Calculated properties

Experiment gives BaGe4O9 (P3) a volume of 13.17 Å³/atom (diffraction). trigonal barium tetragermanate (space group P321, no. 150) was studied in DFT-PBEsol, where its volume equals 13.2 Å³/atom. tetragonal Ag4 Ni1 (space group I4/mmm, no. 139) was studied in EAM (force field), where its elastic constant C44 equals 50.68 GPa, its Poisson's ratio (Hill average) equals 0.357, its longitudinal speed of sound in a polycrystal equals 3.924 km/s, its transverse speed of sound in a polycrystal equals 1.852 km/s and its elastic Debye temperature equals 245.6 K. Within PET-OMat-S (machine-learned potential), trigonal Cu4 In3 Sn3 (space group P3m1, no. 156) is found to have a shear modulus (Hill average) of 20.89 GPa, a Young's modulus (Hill average) of 56.63 GPa, an elastic constant C11 of 86.96 GPa, an elastic constant C12 of 57.76 GPa, an elastic constant C13 of 48.53 GPa and an elastic constant C33 of 104.3 GPa. M-yttrium orthoniobate was studied in DFT-r2SCAN, where its energy of formation equals -3.52 eV/atom. orthorhombic Br1 H1 Mn1 O1 (space group Cmc2_1, no. 36) was studied in DFT-PBEsol, where its energy of formation equals -1.06 eV/atom. orthorhombic Al4 Mo1 Nb3 (space group Fmm2, no. 42) was studied in DFT-HSE06, where its calculated band gap equals 0.00 eV. Within DFT-HSE06, Hf2ZrMoN2 (space group Amm2) (on the lattice of Hf2TiMoN2) is found to have a calculated band gap of 0.00 eV. Within DFT-PBEsol, tetragonal Be1 N4 Sc2 Si1 (space group I-42m, no. 121) (remark: without LO-TO splitting) is found to have a top optical phonon of 751 cm-1. monoclinic Bi1 Sc3 Se1 Te5 (space group P2_1/m, no. 11) was studied in Hartree-Fock, where its calculated band gap equals 6.06 eV. Within DFT-r2SCAN, Co2Ga2Ge (space group P-3m1) (+1% biaxial strain in the (0001) plane) is found to have a volume of 13.5 Å³/atom. monoclinic Co1 Mn3 Pt4 (space group C2/m, no. 12) was studied in PET-OMat-S (machine-learned potential) (remark: not the ground state), where its shear modulus (Hill average) equals 74.95 GPa, its Young's modulus (Hill average) equals 191.7 GPa, its Poisson's ratio (Hill average) equals 0.279, its longitudinal speed of sound in a polycrystal equals 4.118 km/s, its transverse speed of sound in a polycrystal equals 2.280 km/s and its elastic Debye temperature equals 310.4 K. Within DFT-HSE06, monoclinic In1 Na4 S8 Sc1 Y2 (space group C2/m, no. 12) ((100) in-plane biaxial strain of +3%) is found to have a calculated smallest direct gap of 2.137 eV and a median energy of the optical transitions of 6.704 eV. Within DFT-HSE06, Ru3Pt2NiAl2 (space group P4/mmm) (+5.4% shear strain between [001] and [110]) is found to have a density of states within about 0.2 eV of the Fermi level of 0.565 states/eV per atom. Within HISS, C6H6N4O2 (space group P-1) (-1% biaxial strain in the (100) plane) (remark: doubtful) is found to have a hole mass (harmonic mean over directions) of 4.821 m_e. orthorhombic Ga1 In5 P4 Sb2 (space group Pmm2, no. 25) ((010) in-plane biaxial strain of +1.6%) was studied in DFT-r2SCAN, where its energy relative to the unstrained cell equals 5.094 meV/atom and its mean in-plane stress, positive in tension equals 1.775 GPa. hexagonal Gd2O3 (space group P-3m1) (+1.6% biaxial strain in the (11-20) plane, other dimensions held) was studied in DFT-HSE06, where its largest spin moment on one atom equals 6.846 μB.